Computed values

At the DFT (PBEsol) level, Fe6 Ni4 Pd1 Pt3 (P1) shows a density of states within about 0.4 eV of the Fermi level of 1.036 states/eV per atom, a spin polarisation near the Fermi level of -38.80 %, a largest spin moment on one atom of 2.813 μB and an energy of mixing from Fe3Pt2Ni2 and Fe3Pd2Ni2 in the C2/m structure of -1.699 meV/atom.
At the TM level, the Cd1 O3 Sn1 Zn1(0 1 0) surface (P2₁/m) (4.4 Å film) (remark: doubtful: it includes the strain energy of another functional's geometry) shows a surface energy of 0.7 J/m².
According to DFT (PBEsol), Re substituting for Co in Co3Si (P63/mmc) (1 in 18) has a substitution energy of 0.7 eV.
According to r2SCAN meta-GGA, Ag2 Ge1 Hg1 Se3 Te1 (Cm) has a volume of 28 Å³ per atom.
According to GW (G0W0@r²SCAN), neutral V(Ca) in Ca1 O6 Ta2 (C2/m) (36-atom cell) (remark: doubtful) has a computed widest gap near the Fermi level of 2.779 eV. In the lab, undoped Ca1 O6 Ta2 (phase not stated) shows a band gap of 4.0 eV.
According to MS0, Au1 Cr4 In1 S8 (F4̄3m) has a largest spin moment on one atom of 2.956 μB.
At the vdW-DF3-opt1 level, Ga(Pt) in Pt2 Ru3 (I4/mmm) (1 in 10) (remark: doubtful: it includes the strain energy of another functional's geometry) shows a substitution energy of -0.4 eV.
At the r2SCAN meta-GGA level, In(Au) (site 1 of 2) in Au1 Cu1 Sn2 (P1̄) (1 in 6) shows a density of states within about 0.4 eV of the Fermi level of 0.350 states/eV per atom.
According to rVV10, neutral V(Ga) (site 2 of 5) in Al3 As6 Ga5 Sb2 (Pm) (32-atom cell, from the pure elements) (remark: doubtful: it includes the strain energy of another functional's geometry) has a formation energy of 1.9 eV.
According to HSE06 hybrid DFT, Ga substituting for Sn (site 1 of 2) in Pb2Sn4S3Se3 (P2/m) (1 in 8) (remark: doubtful: it includes the strain energy of another functional's geometry) has a substitution energy of 0.2 eV.
According to MEAM (force field), the Ni5 Pt2(1 0 0) surface (C2/m) (7.9 Å film) has a surface energy of 2.5 J/m².
According to r2SCAN meta-GGA, CdAs2 (Pna21) has a volume of 27 Å³ per atom.
According to rVV10, a 2D sheet of S4 Sn1 W1 (Pmmn) (4 layers) has a cleavage energy of 0.5 J/m².
At the MS1 level, Hg1 Se3 Sn2 (C2/c) shows a computed widest gap near the Fermi level of 1.077 eV and a computed gap between filled and empty levels of 1.077 eV.
At the r²SCAN+D3(BJ)-ATM level, neutral V(Ga) (site 3 of 8) in Ga8 S1 Se6 Te1 (P3m1) (48-atom cell, from the pure elements) (remark: doubtful: it includes the strain energy of another functional's geometry) shows a formation energy of 1.5 eV.
At the PET-MAD-S 1.6 (machine-learned potential) level, Ga1 Pd2 S3 (Cm) shows a formation energy of -0.5 eV per atom.
According to r2SCAN meta-GGA, the Al2 Ga1 N3(0 1 0) surface (Cc) (9.4 Å film) has a computed band gap of 2.8 eV. In experiments on Al2 Ga1 N3 (alloy, P63mc), the band gap is 4.87 eV (film, optical transmittance and reflectance).
According to HSE06 hybrid DFT, the Ir1 Rh3(1 0 0) surface (I4/mmm) (3.8 Å film) has a work function of 4.9 eV.
According to r2SCAN meta-GGA, a neutral Ba-on-Sr antisite in BaSrPdAl (R3m) (28-atom cell) has a density of states within about 0.4 eV of the Fermi level of 0.872 states/eV per atom.
At the DFT (PBEsol) level, Br4 Cs2 Pb1 (C2/m) (remark: doubtful) shows a static dielectric constant of 12.
At the DFT-LDA level, Mo1 S4 Te2 W2 (Cm) (remark: doubtful: it includes the strain energy of another functional's geometry) shows a formation energy of -0.7 eV per atom.
At the DFT (PBEsol) level, Al6 Co2 Pt2 Rh1 Ru1 (I4mm) shows a formation energy of -0.8 eV per atom.
At the r²SCAN+rVV10 level, the (11-20) surface of Y2NiZnO6 (R-3) (8.1 Å film) shows a surface energy of 1.6 J/m².
At the optB88-vdW level, a neutral H interstitial in HfTa4Nb2C7 (P-1) (28-atom cell, from the pure elements) (remark: doubtful: it includes the strain energy of another functional's geometry) shows a formation energy of 1.8 eV.
At the r²SCAN+D3(BJ)-ATM+SOC level, the H1 Lu1 Te1(112̄0) surface (P6̄m2) (9.6 Å film) shows a surface energy of 1.0 J/m².
At the HSE06 hybrid DFT level, the Ni1 Pt1(0 0 1) surface (I4₁/amd) (3.8 Å film) (remark: doubtful) shows a work function of 5.2 eV.
According to BEEF-vdW, neutral Nᵢ in Ge1 In1 N2 Zr4 (P6̄m2) (32-atom cell) has a density of states within about 0.4 eV of the Fermi level of 0.431 states/eV per atom.
At the MEAM (force field) level, Co2 Mn3 (C2/c) shows a bulk modulus of 167 GPa.
At the GW (G0W0@r²SCAN) level, Te(S) in β-CuCNS (P6₃mc) (1 in 8) shows a computed widest gap near the Fermi level of 3.064 eV and a computed gap between filled and empty levels of 3.064 eV. Experimentally, undoped CuCNS (P63mc) has a band gap of 3.6 eV.
At the DFT (PBEsol) level, neutral V(Si) in Ag1 Pt5 Si1 (P4/mmm) (28-atom cell) shows a density of states within about 0.4 eV of the Fermi level of 0.782 states/eV per atom.
According to DFT (PBEsol), Pt(Fe) in Fe1 Ir7 (I4/mmm) (1 in 4) (remark: doubtful) has a net spin moment of the cell of 2.508 μB.
At the r2SCAN meta-GGA level, Au1 Ga3 Y4 (Cm) (remark: doubtful: the cell and its end members may not have kept one structure) shows an energy of mixing from YGa and YAu in the Cmcm structure of 37.45 meV/atom.